Compound  Symmetry  Case  measured  Method  Remark  Top optical phonon [cm-1]
LaSrO4  Cm, #8  -  -  MACE-MPA-0 (machine-learned potential)  without LO-TO splitting  958
Hf3BN2  Immm, #71  -  -  PET-OMAD-S (machine-learned potential)  without LO-TO splitting  671
Pt3Ta5  Cmmm, #65  -  -  PET-MAD-S 1.6 (machine-learned potential)  without LO-TO splitting  196
TaIrPdNi  I-4m2  -  -  r2SCAN  without LO-TO splitting  211
SnNa2STe2  P3m1, #156  constrained to the Ag2SnSTe2 lattice  -  PET-OMAD-S (machine-learned potential)  without LO-TO splitting  249
SiCO2Cl  C2/m, #12  -  -  SevenNet-0 (machine-learned potential)  without LO-TO splitting  1465
In5Ga2P3As4  R3m  -  -  r2SCAN  without LO-TO splitting  335
Al2Ga2P2BiSb  Pmm2, #25  -  -  PET-OMAD-S (machine-learned potential)  without LO-TO splitting  389
RhAlTi2  P4/mmm, #123  -  -  MACE-MPA-0 (machine-learned potential)  doubtful: it relaxed to a cell whose proportions differ from the given one's by over 8%; without LO-TO splitting  342
Y4C2SbAs  P-6m2, #187  -  -  PBEsol  without LO-TO splitting  486
3R-molybdenum(IV) selenide  -  under uniaxial strain of +1% in the [1-100] direction  MoSe2 (2H, P63/mmc): highest zone-centre phonon = 353 cm⁻¹ (few layers, film, 2 layers, 300 K, confocal Raman)  HSE06+D3  without LO-TO splitting  369
SnCuHf2  P4/mmm, #123  -  -  PBEsol  without LO-TO splitting  199